Computed values

Hg₂P₂Se₆ (#15) | r²SCAN+rVV10 shifted to the HSE06 gap | calculated onset above band gap 0.15 eV | onset of direct absorption at 10 per μm 2.68 eV | direct absorption at 589 nm 1.2 per μm | efficiency of an ideal solar cell 0.5 μm thick by direct absorption 20.7 %
Eu₅Ru₂O₁₂ (#12) | DFT-r2SCAN | energy above hull 0.0 meV/atom | cohesive energy 5.57 eV/atom | density 7.30 g/cm³
Y7PdSe5 (Cmcm) | r²SCAN+rVV10 | resistivity times mean free path along worst axis 56.4 ×10⁻¹⁶ Ω m²
Ta₂RhPt₆ (#12) | DFT-r2SCAN | mean Bader basin volume (Ta) 11.8 Å³ | mean Bader basin volume (Rh) 14.3 Å³ | mean Bader basin volume (Pt) 16.9 Å³
NaLiPbF₆ (#163) | DFT-r2SCAN | shear modulus 18.3 GPa | Young's modulus 46.6 GPa | Poisson ratio 0.28 | density 4.83 g/cm³ | hydrostatic bulk modulus 32.8 GPa | universal anisotropy index 0.57
Ag₂MnAsSe₄ (#82) | r²SCAN+rVV10 | net magnetic moment 0.50 μB per atom
Na₃Y₃TcO₈ (#166) | DFT-r2SCAN | nearest neighbours (Tc–O) 2.06 Å | nearest neighbours (Y–O) 2.24 Å | nearest neighbours (Na–O) 2.47 Å
diiron silicide (#62) | DFT-r2SCAN | states at the Fermi level 0.50 per eV per atom
spinel zinc gallate | DFT-r2SCAN | mean Bader charge (Zn) 1.34 e | mean Bader charge (Ga) 1.99 e | mean Bader charge (O) -1.33 e
NaCuSnO3 (Pnma) | DFT-r2SCAN | energy above hull 67 meV/atom | cohesive energy 4.28 eV/atom | density 5.14 g/cm³ | formation energy with spin-orbit coupling -1.487 eV/atom
Ag₄In₂Ga (#156) | DFT-r2SCAN | permittivity at 633 nm (ε1) -22 | permittivity at 633 nm (ε2) 16
lithium hexathiohypodiphosphate (#164) | DFT-HSE06 | calculated band gap 3.72 eV [experiment: Li4P2S6 (trigonal P321): band gap 3.74 eV (powder, diffuse reflectance spectroscopy)]